We ran HSE06@PBE on HP3-silicon disulfide and found that its calculated maximum gap around the Fermi energy is 4.008 eV and its calculated HOMO-LUMO energy gap ΔEHL is 4.008 eV. We ran DFT-r2SCAN on N_O (next to 1 Al, 1 Cd and 2 In) in CdInAlO₄ (Imma, orthorhombic) (1 in 16) and found that its calculated maximum gap around the Fermi energy is 0.388 eV and its calculated HOMO-LUMO energy gap ΔEHL is 0.388 eV. Experiment gives PbTe (Fm-3m) a band gap of 0.29 eV (bulk). When rock salt lead(II) telluride (Fm3̄m, cubic) is calculated with WC, the calculated maximum gap around the Fermi energy is 0.599 eV and the calculated HOMO-LUMO energy gap ΔEHL is 0.599 eV. We ran DFT (LDA) on Bi_Ge (site 2 of 2) in ScGe₂SbTe₅ (P3m1, trigonal) (1 in 8) and found that its calculated maximum gap around the Fermi energy is 0.431 eV and its calculated HOMO-LUMO energy gap ΔEHL is 0.000 eV. When As_Te in KLiTe (P4/nmm, tetragonal) (under -1% of biaxial strain in the (001) plane, 1 in 8) is calculated with DFT-PBE, the calculated maximum gap around the Fermi energy is 2.012 eV and the calculated HOMO-LUMO energy gap ΔEHL is 0.000 eV. When neutral v_Sc in SrSc₂ZrO₆ (Pmc2₁, orthorhombic) (40-atom cell) is calculated with HSEsol, the calculated maximum gap around the Fermi energy is 3.106 eV, the calculated HOMO-LUMO energy gap ΔEHL is 1.270 eV, the M_tot per cell is 3 μB and the maximum local spin moment is 0.723 μB. We ran DFT-r2SCAN on a neutral Ga-on-Al antisite in AlGa2As3 (Cm) (36-atom cell) and found that its calculated maximum gap around the Fermi energy is 1.316 eV and its calculated HOMO-LUMO energy gap ΔEHL is 1.316 eV. Experiment gives Al1.5Ga0.5O3 (alloy, R-3c) a band gap of 7.88 eV (film, XPS energy-loss onset). We ran PBE0@PBE on ordered Al₁.₅Ga₀.₅O₃ (Cm, monoclinic) and found that its calculated maximum gap around the Fermi energy is 6.541 eV and its calculated HOMO-LUMO energy gap ΔEHL is 6.541 eV. We ran GFN1-xTB (tight binding) on S_N (site 1 of 4) in B₃N₂P (Cm, monoclinic) (1 in 12) and found that its calculated maximum gap around the Fermi energy is 1.716 eV and its calculated HOMO-LUMO energy gap ΔEHL is 0.000 eV. When neutral v_C in ordered Sn₀.₇₅Si₀.₂₅C (P4̄3m, cubic) (32-atom cell) is calculated with DFT-PBEsol (remark: doubtful: the moment doesn't fit the electron count, so bands are partly filled on this k-mesh), the calculated maximum gap around the Fermi energy is 0.749 eV and the calculated HOMO-LUMO energy gap ΔEHL is 0.000 eV. Experimentally, NaNbO3 (Pbcm) has a band gap of 3.48 eV. We ran DFT-HSE06 on NaNbO3 (R3c) and found that its calculated maximum gap around the Fermi energy is 4.083 eV and its calculated HOMO-LUMO energy gap ΔEHL is 4.083 eV. As measured, FeAs2 (Pnnm) has a band gap of 0.2 eV (marcasite/loellingite type, 300 to 550 K, thermal gap, from slope Eg/2kT, resistivity vs temperature). We ran DFT-PBEsol on iron diarsenide (FeAs₂) (Pnnm, orthorhombic) and found that its calculated maximum gap around the Fermi energy is 0.241 eV and its calculated HOMO-LUMO energy gap ΔEHL is 0.241 eV.